Computed values

| Crystal | Space group | System | Method | Remark | Result | expt. |
|---|---|---|---|---|---|---|
| anti-CdI2-type Ti<sub>2</sub>O | P-3m1 | - | HISS | - | volume per atom 12 Å3/atom | - |
| MgZn<sub>2</sub>S<sub>3</sub> | P3m1 | - | r²SCAN+rVV10 | doubtful: it includes the strain energy of another functional's geometry | ΔE<sub>f</sub> -1.2 eV atom⁻¹ | - |
| antiferrodistortive SrTiO<sub>3</sub> | - | +2% uniaxial deformation along [100], cell otherwise fixed | PBEsol0 | - | calculated band-gap energy 3.9 eV | SrTiO3 (perovskite, I4/mcm): band gap = 3.25 eV (single crystal, 8 K, time-gated photoluminescence) |
| SnPbGe7Si | Cm | - | AM05 | - | ΔE<sub>f</sub> 0.1 eV atom⁻¹ | - |
| ordered GaTe<sub>0.5</sub>Se<sub>0.5</sub> | R3m | - | optB88-vdW | - | elastic stiffness c33 41.90 GPa; elastic stiffness c44 12.67 GPa; ν (Hill average) 0.259 | - |
| Ba<sub>2</sub>LaZrO<sub>6</sub> | C2/m | -2.4% uniaxial deformation along [010], cell otherwise fixed | PBEsol | without LO-TO splitting | highest optical phonon frequency at Γ 691 cm^-1 | - |
| Y2PdAg | P4/mmm | +1% biaxial strain in the (110) plane | r²SCAN+SOC | - | DOS near E<sub>F</sub> (about ±0.2 eV) 0.723 states/eV per atom; elastic strain energy 1.511 meV/atom; direction-averaged in-plane stress σ<sub>ip</sub> (positive for tension) 1.114 GPa | - |
| Tl<sub>3</sub>VSe<sub>3</sub>S | R3m | - | r2SCAN | - | ΔE<sub>f</sub> -0.7 eV atom⁻¹ | - |
| Tl<sub>2</sub>SrPb<sub>2</sub>Se<sub>4</sub> | C2/m | fixed Cs<sub>2</sub>SrPb<sub>2</sub>Se<sub>4</sub> cell | r²SCAN0 | - | calculated minimum direct band gap 2.827 eV | - |
| CsPbBr<sub>3</sub> | R-3c | - | PET-OMAD-S (machine-learned potential) | - | volume per atom 39 Å3/atom | CsPbBr3 (Pnma): volume = 39.83 Å³/atom (diffraction) |
| delafossite AgInO<sub>2</sub> | R-3m | +2% uniaxial deformation along [11-20], cell otherwise fixed | r2SCAN | without LO-TO splitting | highest optical phonon frequency at Γ 596 cm^-1 | unstrained AgInO2 (3-layer polytype, R-3m): highest zone-centre phonon = 614 cm⁻¹ (powder, Raman) |
| CsRbInGaO<sub>4</sub> | I-4 | P = 6 GPa | r2SCAN | - | a-axis lattice constant 6.013 angstrom; unit-cell parameter c 7.528 angstrom; theoretical density 5.697 g/cc; mean NN distance 2.116 angstrom; shortest Cs–X distance (X in the first shell) 2.829 angstrom; longest Cs bond length in the first coordination shell 2.829 angstrom | - |
| GaAl2P2As | I-4m2 | +4.5% uniaxial strain along [110], other dimensions held | PBEsol+D3 | - | elastic strain energy 16.04 meV/atom; uniaxial stress σ (positive in tension) 5.381 GPa | - |
| Mg2Zn3O5 | I-4m2 | at 6 GPa | PET-OMAD-S+D3(BJ) (machine-learned potential) | - | volume per atom 11 Å3/atom | - |
| C40 CrSi2 | P6222 | +4.5% uniaxial strain along [11-20] | r2SCAN | without LO-TO splitting | highest optical phonon frequency at Γ 490 cm^-1 | CrSi2 (P6222): highest zone-centre phonon = 456 cm⁻¹ (the highest Raman-active mode, at 295 K, by Raman spectroscopy, on a single crystal) |
| MnFe<sub>2</sub>Pt | R-3m | fixed MnFe<sub>2</sub>Ni cell | r2SCAN | - | wavenumber of the lowest-lying optical phonon at the Brillouin zone centre (negative if imaginary) 89.39 cm^-1 | - |
| Ba<sub>2</sub>CaCdC<sub>4</sub>O<sub>12</sub> | Pm | - | SevenNet-l3i5+D3(BJ) (machine-learned potential) | - | wavenumber of the lowest-lying optical phonon at the Brillouin zone centre (negative if imaginary) 53.69 cm^-1 | - |
| Na2Cd2SSe2 | C2/m | - | optB86b-vdW | - | calculated minimum direct band gap 1.185 eV | - |
| In5Al2As4P3 | R3m | +2.25% shear strain between [1-100] and [0001] | PET-MAD-S 1.6 (machine-learned potential) | - | elastic strain energy 1.232 meV/atom; stress in shear 0.648 GPa | - |
| Ir2AgAuSn8 | I4/mmm | - | r2SCAN | - | volume per atom 23 Å3/atom | - |
| fcc Ru | - | - | LDA | - | DOS near E<sub>F</sub> (about ±0.4 eV) 1.052 states/eV per atom | - |
| RbScF<sub>2</sub>Cl<sub>2</sub> | P4/mmm | - | r2SCAN | - | calculated band-gap energy 4.8 eV | - |
| Mg<sub>6</sub>Al<sub>2</sub>N | Fm-3m | fixed Mg<sub>6</sub>Ga<sub>2</sub>N cell | r²SCAN+D4 | - | DOS near E<sub>F</sub> (about ±0.2 eV) 0.402 states/eV per atom | - |
| ordered LaSn<sub>0.25</sub>Ge<sub>0.75</sub> | Cm | - | PET-OMat-S (machine-learned potential) | - | wavenumber of the lowest-lying optical phonon at the Brillouin zone centre (negative if imaginary) 57.51 cm^-1 | - |